Computed values

Crystal & Symmetry & Case & lab value & Theory & Remark & Result \\
\hline
zinc-blende InAs & F-43m & - & bulk modulus 58 GPa & LAK & - & bulk modulus 52 GPa \\
CsCl-type TmCd & Pm-3m & - & - & BLYP & - & elastic constant C33 70.4 GPa; elastic constant C44 35.7 GPa; elastic constant C66 35.7 GPa \\
GdAg$_{2}$ & I4/mmm, no. 139 & - & - & PBE0 & - & spin moment of Gd 7.14 μB \\
wittichenite (BiCu$_{3}$S$_{3}$) & - & - & a = 6.706 Å (300 K, powder XRD, on the paper's own axes) & RPBE & - & lattice constant a 6.882 Å; lattice constant b 8.379 Å; lattice constant c 10.415 Å \\
rock-salt nickel oxide & - & - & band gap 4.3 eV (rocksalt (cubic)) & PBE0 & - & calculated band gap 5.24 eV \\
niningerite (magnesium sulfide) & - & - & highest zone-centre phonon 240 cm⁻¹ (infrared spectroscopy) & MS2 & without LO-TO splitting & highest zone-center phonon frequency 237 cm-1 \\
1T-zirconium disulfide & - & cell and ions relaxed in r2SCAN+rVV10 & - & DD-r2SCANH with spin-orbit coupling & - & calculated least direct gap 2.52 eV \\
antimony trifluoride & Ama2, no. 40 & - & a = 7.26, b = 7.46, c = 4.95 Å (diffraction, on the paper's own axes) & HSE06+D3 & - & lattice constant a 7.147 Å; lattice constant b 7.375 Å; lattice constant c 4.925 Å \\